Simulation summary

Calculations on ordered Cd₀.₂₅Zn₀.₇₅S₀.₂₅Se₀.₇₅ (space group P3m1, trigonal) (lattice parameters set to MgZn₃SSe₃ values) with HSE06 yield a computed direct band gap of 1.993 eV.
Calculations on IrCu2Al (space group P2/m) with PET-OMAD-S (machine-learned potential) yield a bulk modulus B_0 of 185 GPa.
With LDA, we obtain for In₅N₃P₂ (space group R3̄m, rhombohedral) a density of states N(E) averaged over approximately E_F ± 0.2 eV of 0.237 states/eV per atom.
Calculations on Ga₄Al₃NSb₆ (space group R3m, rhombohedral) with PET-MAD-S 1.6 (machine-learned potential) yield a lowest Γ-point phonon frequency excluding acoustic modes (imaginary reported as negative) of -167.2 1/cm.
With LDA, we obtain for ordered Hf₀.₂₅Ti₀.₇₅TaGe (space group I4mm, tetragonal) (remark: doubtful: it includes the strain energy of another functional's geometry) a formation energy of -0.5 eV/atom.
Calculations on NbMo₃ (space group P4/mmm, tetragonal) with LDA yield a mean atomic volume of 16 Å^3/atom.
Calculations on CuAlTe2 (space group I-42d) (at 0.5 GPa) with HSE06 yield a computed band gap of 2.2 eV. As measured, CuAlTe2 (I-42d) at ambient pressure has a band gap of 2.06 eV.
With HSE06, we obtain for LiRuAs₂O₆ (space group R3, rhombohedral) (remark: not the ground state; doubtful) a net magnetic moment μ of 0.3 μB per atom.
With PET-OMAD-S (machine-learned potential), we obtain for SrPtGa₂Si (space group I4mm, tetragonal) a formation energy of -0.7 eV/atom.
Calculations on GeTiO₄ (space group Cmmm, orthorhombic) with TASK yield a computed band gap of 2.1 eV.
With HSE06, we obtain for MgAgAs (space group P4/nmm) a mean atomic volume of 19 Å^3/atom. Experiment gives MgAgAs (F-43m) a volume of 20.25 Å³/atom (diffraction).
With r2SCAN+rVV10, we obtain for α-germanium(II) sulfide (under uniaxial strain of -1.6% in the [001] direction) a largest S–ligand distance in the first coordination shell of 2.436 Å and a mean lateral strain ε_lat of 0.349 %.
Calculations on ordered Hf₀.₅Ti₀.₅SeTe (space group Pm, monoclinic) with HSE06+D3(BJ) yield a computed band gap of 0.0 eV.
With PBEsol+DMFT, we obtain for FeV (space group Pm-3m) (-1% biaxial strain in the (001) plane) a largest screened d-shell local moment in the paramagnetic phase of 0.918 μB, an instantaneous d-shell moment (maximum over sites) of 1.924 μB and a quasiparticle mass enhancement 1/Z of 2.146.
Calculations on TiAuIn2 (space group P4/mmm) with vdW-DF-cx yield a formation energy of -0.3 eV/atom.
Calculations on zincblende copper(II) oxide (under uniaxial strain of -2.4% in the [110] direction) with PBEsol yield a mean atomic volume of 11 Å^3/atom. Experiment gives unstrained CuO (C2/c) a volume of 10.13 Å³/atom (diffraction).